Task: estimate the HSEsol result for Tb3Fe5O12 garnet (remark: 4f moments left out).
Answer: spin moment of Fe 3.99 μB

Q: What does LAK give for L12 Ni3Fe (Pm-3m)?
A: The spin moment of Fe is 3.37 μB and the spin moment of Ni is 0.97 μB.
Experimentally, it has an ordered moment of 3.1 μB (single crystal, for Fe, 300 K, atomically ordered, neutron scattering) and an ordered moment of 0.62 μB (Cu3Au type, for Ni, ordered state).

Q: What does BLYP give for ErFeO3 orthoferrite (remark: 4f moments left out)?
A: The spin moment of Fe is 3.03 μB.
Experiment gives it an ordered moment of 4.6 μB (orthorhombic perovskite, for Fe, neutron diffraction).

Q: What does optB86b-vdW give for cubic Fe4LaSb12 (Im-3)?
A: The spin moment of Fe is 0.30 μB.

Q: What does vdW-DF3-opt2 give for barringerite (diiron phosphide)?
A: The spin moment of Fe is 1.77 μB.
As measured, Fe2P (P-62m) has an ordered moment of 0.92 μB (single crystal, for Fe, 77 K, polarized neutron diffraction at liquid-nitrogen temperature).

Q: What does r2SCAN+D4 give for orthorhombic PbFeO4B (Pnma)?
A: The spin moment of Fe is 3.82 μB.

Task: estimate the revPBE result for bcc iron (Im-3m).
Answer: spin moment of Fe 2.27 μB
As measured, Fe (Im-3m) has an ordered moment of 2.18 μB (for Fe, spin moment, 3d plus 4s, neutron diffraction).

Q: What does BLYP give for spinel iron orthogermanate?
A: The spin moment of Fe is 3.42 μB.
Measurements on it find an ordered moment of 3 μB (for Fe, give or take 0.1, in a non-coplanar order with six propagation vectors, by neutron diffraction, on a single crystal).

Task: estimate the AM05 result for tetragonal Sr-122 (I4/mmm).
Answer: spin moment of Fe 0.00 μB
Experimentally, SrFe2As2 (I4/mmm) has an ordered moment of 0.94 μB (for Fe).

Task: estimate the BEEF-vdW result for inverse spinel magnesium ferrite (Imma).
Answer: spin moment of Fe 3.60 μB
Experiment gives MgFe2O4 (spinel, Fd-3m) an ordered moment of 3.89 μB (for Fe, Fe3+ on tetrahedral A site, 14 mol% Mg on A sites, neutron diffraction).

Task: estimate the rev-vdW-DF2 result for wüstite (iron(II) oxide).
Answer: spin moment of Fe 3.32 μB
Experiment gives it an ordered moment of 4.03 μB (for Fe, for the composition Fe₀.₉₉O, at 8 K, by neutron diffraction, on a powder).

Q: What does B3LYP give for trigonal iron(II) iodide (P-3m1) (remark: it relaxed far from the starting structure)?
A: The spin moment of Fe is 3.62 μB.
In experiments on FeI2 (P-3m1), the ordered moment is 3.7 μB (for Fe).

Task: estimate the BLYP result for triclinic FeGeO6H6 (P1).
Answer: spin moment of Fe 3.43 μB

Task: estimate the HSE06 result for monoclinic bismuth iron molybdate (C2/c).
Answer: spin moment of Fe 3.88 μB

Task: estimate the r2SCAN+D4 result for PbO-type iron(II) selenide.
Answer: spin moment of Fe 3.05 μB

Q: What does revPBE+D3 give for FeSiO3 (Pbca) (remark: D3 may have made this false; it relaxed far from the starting structure)?
A: The spin moment of Fe is 3.38 μB.